crystal & symmetry & system & method & result & lab value \\
\hline
SiSn & Cm & +2% biaxial strain in the (001) plane & DFT-PBE & volume 28.8 Å³/atom & - \\
3C-SiC & - & +3% [110] uniaxial strain & LDA (VWN) & hole effective mass (harmonic mean over directions) 0.497 m_0 & unstrained SiC (3C, F-43m): hole mass = 0.45 m_e \\
monoclinic Li4Mn3O6F & C2/m & - & DFT (r2SCAN) & largest single-site spin moment (m_max) 3.790 μ_B & - \\
ZrSnSe4 & - & sheet, +1.2% biaxial strain in its plane & DFT-PBEsol & workfunction 5.92 eV & - \\
SnO & - & ultrathin sheet, in-plane uniaxial ε = +2.4%, ⊥ shortest lattice translation, other dimensions kept constant & DFT-PBEsol & E(ε) − E(0) 1.892 meV atom⁻¹; in-plane uniaxial stress (+ tensile, − compressive) 0.910 N/m & - \\
cubic Na2LiAlF6 & Fm-3m & - & DFT-PBE & volume 11.1 Å³/atom & Na2LiAlF6 (P21/c): volume = 10.63 Å³/atom (293 K, diffraction) \\
rhombohedral Tl6SeO6 & R-3 & in the unit cell of Tl6TeO6 & HSE06@PBE & computed minimum direct energy gap 2.316 eV & - \\
Li2GeMoO6 & R-3 & +1.5% shear strain between [11-20] and [1-100] & HSE06@PBE & computed minimum direct energy gap 4.362 eV & - \\
cubic perovskite PbHfO3 & - & - & DFT (r2SCAN) & formation energy -2.83 eV atom⁻¹ & - \\
tetragonal ordered Hf0.5Zr0.5O2 & P-4m2 & -0.8% [110] uniaxial strain & WC & electron effective mass m* 0.87 m_0 & - \\
monoclinic Sn2GePb & Pm & - & WC & average DOS within approximately ±0.4 eV of the Fermi level 0.190 states/eV per atom & - \\
orthorhombic In2TeN & Ama2 & - & DFT (LDA) & ρ_calc 6.038 g/cm³; average nearest-neighbor distance ⟨dNN⟩ 2.440 Å; unit-cell parameter a 6.119 Å; cell parameter along the b axis 11.44 Å; c-axis lattice parameter 11.67 Å; average nearest-neighbor distance at the 2-coordinate N site 2.177 Å & - \\